First-principles data

| Compound | Space group | Case | Theory | Calculated band-gap energy [eV] | experiment |
|---|---|---|---|---|---|
| PbCO3 | R32 | on the lattice of BaCO3 | DFT-HSE06 | 4.18 | unstrained PbCO3 (Pnma): band gap = 4.4 eV |
| YC | F4̄3m | - | SOGGA11 | 0.00 | - |
| SNF₃ | Pnma | - | HSE06+D3 | 6.39 | - |
| wurtzite InAs | P6₃mc | uniaxially strained by +1% along [0001] | DFT-HSE06 | 0.40 | InAs (wurtzite, P63mc): band gap = 0.44 eV (nanostructure, 300 K, polarized photocurrent spectroscopy) |
| AgAlGeO4 | I-4 | +1.2% biaxial strain in the (001) plane | DFT-r2SCAN | 1.21 | - |
| C₂F₃N | Cmc2₁ | P = 3 GPa | evGW0@r²SCAN | 12.40 | - |
| PbAs | P6₃/mmc | - | DFT-r2SCAN | 0.00 | - |
| YLi₂SbS₄ | I4̄m2 | - | SCAN | 0.00 | - |
| HfZr2SiC4 | P3m1 | - | DFT-r2SCAN | 1.31 | - |
| HfPt6Ge6 | P6/mmm | - | DFT-HSE06 | 0.00 | - |
| SnCd₂GeAs₄ | Aem2 | - | MS2 | 0.00 | - |
| Al₅In₂P₃As₄ | R3m | P = 3 GPa | DFT-HSE06 | 1.37 | - |
| Be₂STe | I4̄2d | - | DFT-HSE06 | 2.96 | - |
| 211 MAX phase AlV₂C | - | +0.75% isotropic strain within the (101̄0) plane | vdW-DF3-opt1 | 0.00 | unstrained AlV2C (MAX phase, P63/mmc): band gap = 0 eV (a metal, no gap) |
| ZrCu₃LiTe₄ | P4̄3m | shear strain of +2.4% between the [001] and [110] directions | HSE03 | 1.97 | - |
| Ga₃Al₅Co₆ | Pm | Pm ordering, 50% unlike pairs | DFT-r2SCAN | 0.00 | - |